r2SCAN meta-GGA predicts that SrBaNBr (space group No. 166) has a lowest zone-centre optic mode frequency (negative when imaginary) of 36.04 cm⁻¹, a ⟨ε_∞⟩ of 4.800 and a directionally averaged long-wavelength refractive index of 2.191.
As measured, TaB2 (AlB2-type hexagonal, P6/mmm) has a bulk modulus of 336.3 GPa (powder, equation of state from high-pressure X-ray diffraction). r2SCAN meta-GGA gives TaB2 (space group Pmmn) a bulk modulus of 257 GPa.
MACE-MPA-0 (machine-learned potential) gives LiSc2NbO6 (space group No. 146) an elastic stiffness c44 of 50.57 GPa, an isotropic Poisson ratio (VRH) of 0.239, a longitudinal sound velocity v_l (polycrystalline) of 6.553 km/s, a transverse sound velocity v_t of the polycrystalline aggregate of 3.838 km/s and a Debye temperature from elastic constants of 553.2 K.
GGA-PBEsol predicts that CsGaCl3 (space group No. 2) has a G_VRH of 2.96 GPa, a Hill-averaged Young's modulus of 7.88 GPa, an isotropic Poisson ratio (VRH) of 0.332, a longitudinal sound velocity v_l (polycrystalline) of 1.974 km/s, a transverse sound velocity v_t of the polycrystalline aggregate of 0.990 km/s and a Debye temperature from elastic constants of 102.0 K.
WC predicts that CaLiBi (space group No. 139) has a lowest zone-centre optic mode frequency (negative when imaginary) of 49.77 cm⁻¹.
rVV10 gives BBr3 (space group No. 176) (at 1 GPa) (remark: without LO-TO splitting) a highest-frequency Γ mode without LO–TO splitting of 753 cm⁻¹.
r²SCAN+D3(BJ) predicts that NbOIBr2 (space group No. 5) has a density of 4.636 g/cm^3, a mean distance to the closest neighbouring atom of 2.279 Å, a lattice constant a of 14.19 Å, a b-axis length of 3.896 Å, a c of 12.13 Å and a conventional unit-cell parameter β of 122.3 °.
r2SCAN meta-GGA gives TiRhCu (space group No. 15) (biaxially strained by +4.5% in the (010) plane) an electronic DOS in a window of about ±0.2 eV centered on the Fermi energy of 0.510 states/eV per atom, a strain energy per atom of 53.63 meV atom⁻¹ and an average of the two in-plane principal stresses (tension taken as positive) of 12.79 GPa.
optB88-vdW gives MnCo (space group Pmma) a magnetic moment per atom of 0.0 μ_B/atom.
HSE06 hybrid DFT gives 9R-BaRuO3 (space group R-3m) (-3.6% uniaxial strain along [11-20], other dimensions held) a strain energy per atom of 11.31 meV atom⁻¹ and a uniaxial normal stress (compression negative) of -7.682 GPa.
AM05 gives BaCaPI (space group No. 160) a calculated lowest direct bandgap of 1.737 eV.
GGA-PBEsol predicts that LaAlSe2 (space group No. 11) has a calculated bandgap of 0.7 eV.
GGA-PBEsol predicts that ordered In0.4Ga0.6As0.6Sb0.4 (space group No. 160) (at the lattice parameters of In2Ga3P3Sb2) has a lowest zone-centre optic mode frequency (negative when imaginary) of 22.11 cm⁻¹.
GGA-PBEsol gives Ba3Se2Te (space group No. 164) a volume per atom of 37 Å3/atom.
rSCAN predicts that PdCd (space group No. 51) has an electronic DOS in a window of about ±0.4 eV centered on the Fermi energy of 0.307 states/eV per atom.
HSE06 hybrid DFT predicts that Sn5Si2C (space group P3m1) (at 8 GPa) has an electronic DOS in a window of about ±0.2 eV centered on the Fermi energy of 0.111 states/eV per atom.